Sc3As2Se (P63/mmc), uniaxial [0001] strain of -3% by PBEsol -> volume 19.7 Å³ per atom
Mg-Ga-Al compound MgGa6Al (P4/mmm), at p = 2.5 GPa by PBEsol -> volume 16.8 Å³ per atom
FeAcO6Br (P312) by rSCAN -> spin polarisation near the Fermi level -94.06 %, largest spin moment on one atom 1.753 μB
ordered RbTa0.5Nb0.5O3 (Imm2) by DD-r2SCANH -> calculated band gap 4.47 eV
C10H10Cl4N2Pt (C2/m) by HSE06+D3(BJ) -> lowest optical phonon at the zone centre (negative if imaginary) 40.06 cm⁻¹
Ti4InAs3 (titanium indium arsenide) (P63/mmc), (11-20)-plane biaxial strain: +1% by mBEEF -> density of states within about 0.4 eV of the Fermi level 0.661 states/eV per atom
ordered VSe1.75S0.25 (P3m1), AFM, alternating (0001) planes by MS-PBEl (remark: doubtful: it includes the strain energy of another functional's geometry) -> energy relative to the ferromagnetic start -1.28 meV per V atom
TiTa2SiC4 (P3m1) by HSE06 -> calculated band gap 0.00 eV
LuAgOSe (P4/nmm) by r²SCAN -> hole mass (harmonic mean over directions) 0.601 m_e, shear modulus (Hill average) 40.98 GPa, Young's modulus (Hill average) 106.8 GPa, elastic constant C11 176.5 GPa, elastic constant C12 80.21 GPa
SrCu2O2 (strontium copper oxide) (I41/amd), (110)-plane biaxial strain: +0.5% by PBEsol -> energy relative to the unstrained cell 0.332 meV/atom
C10H8As3O6V (C2) by r2SCAN+D3(BJ)-ATM -> calculated band gap 1.90 eV
MnPtCu2 (P4/mmm) by LDA -> volume 12.5 Å³ per atom
Cr-Rh compound CrRh3 (Pm-3m), uniaxial [111] strain of +3.6% by r2SCAN+SOC -> net moment 0.44 μB per atom
In3Te4 (indium telluride) (R-3m), uniaxial [0001] strain of -1.5% by r2SCAN+D3(BJ) -> lattice constant a 4.282 Å, lattice constant c 40.63 Å, density 6.601 g/cm³, mean distance to the nearest neighbour 2.933 Å, shortest distance from In to its first shell of neighbours 2.865 Å, longest distance from In to its first shell of neighbours 3.204 Å [experimental value: unstrained In3Te4 (hR7, R-3m): a = 4.27, c = 40.9 Å]
Ta-Ru-Co-Ni compound Ta2RuCo3Ni2 (Cmmm) by PBEsol+DMFT -> largest lasting moment of a d shell in the paramagnet 0.355 μB, largest instantaneous moment of a d shell 1.475 μB, mass enhancement of the quasiparticles 1.588
Cd2MgSSe2 (Imm2) by MACE-MPA-0 (machine-learned potential) -> lowest optical phonon at the zone centre (negative if imaginary) 40.11 cm⁻¹
YGeTeO6 (P312) by WC (remark: doubtful: it includes the strain energy of another functional's geometry) -> energy of formation -1.97 eV per atom
PbSnTe2 (lead tin telluride) (P1) by HSE06 (remark: doubtful: it includes the strain energy of another functional's geometry) -> energy relative to the Amm2 order -0.402 meV/atom
C10H8I2N2Pt (C2/c), at p = 1 GPa by rVV10 -> volume 12.1 Å³ per atom [experimental value: C10H8I2N2Pt (C2/c) at ambient pressure: volume 13.24 Å³/atom (295 K, diffraction)]
ScGeSbS4 (R3m) by SCAN -> hole mass (harmonic mean over directions) 0.653 m_e
Zr2BAs (Cmcm) by PET-OMAD-S (machine-learned potential) -> energy of formation -0.85 eV per atom
CuSiO3 (Pmma) by HSE06+D3(BJ) (remark: not the ground state) -> calculated band gap 3.80 eV [experimental value: CuSiO3 (dehydrated dioptase, R-3): band gap 3.52 eV (powder, 300 K, UV-VIS reflectance)]
Ba3SrZn3Cl14 (barium strontium zinc chloride) (P31m) by SevenNet-l3i5 (machine-learned potential) (remark: without LO-TO splitting) -> top optical phonon 271 cm⁻¹
C18H12AuS12 (P-1) by r2SCAN+D3(BJ) -> density 2.460 g/cm³, mean distance to the nearest neighbour 1.375 Å, lattice constant a 6.374 Å, lattice constant b 7.339 Å, lattice constant c 12.11 Å, mean distance from the Au site to its 4 nearest neighbours 2.359 Å [experimental value: a = 6.413, b = 7.551, c = 12.154 Å (synchrotron X-ray powder diffraction, on the paper's own axes)]
HgS (mercury sulfide) (P42/mnm) by Stillinger-Weber (force field) -> volume 27.1 Å³ per atom [experimental value: HgS (F-43m): volume 25.05 Å³/atom (diffraction)]
Zr2Hf3C4N (R3m) by MACE-MPA-0 (machine-learned potential) -> shear modulus (Hill average) 191.0 GPa, Young's modulus (Hill average) 464.9 GPa, elastic constant C11 530.0 GPa, elastic constant C12 148.2 GPa, elastic constant C13 149.1 GPa, elastic constant C33 512.3 GPa
Sc2MnCuSi4 (scandium manganese copper silicide) (Amm2), (001)-plane biaxial strain: +2.4% by BEEF-vdW -> volume 15.1 Å³ per atom
CuInHf2O6 (R3) by MACE-MPA-0 (machine-learned potential) -> elastic constant C44 39.89 GPa, Poisson's ratio (Hill average) 0.342, longitudinal speed of sound in a polycrystal 5.015 km/s, transverse speed of sound in a polycrystal 2.456 km/s, elastic Debye temperature 351.3 K
Pb2YNbO6 (C2/m), on the lattice of Pb2LaNbO6 by PBEsol -> calculated band gap 2.32 eV
Al5GaP4As2 (Cm), (001)-plane biaxial strain: +1% by r²SCAN -> calculated band gap 1.89 eV
Be3HgTe4 (beryllium mercury telluride) (P-43m) by HSE06 -> mean electron mass 0.17 electron masses
Hf4RuAlC2 (hafnium ruthenium aluminum carbide) (P-6m2) by PET-OMat-S (machine-learned potential) -> elastic constant C44 69.52 GPa, Poisson's ratio (Hill average) 0.268, longitudinal speed of sound in a polycrystal 4.843 km/s, transverse speed of sound in a polycrystal 2.725 km/s, elastic Debye temperature 358.1 K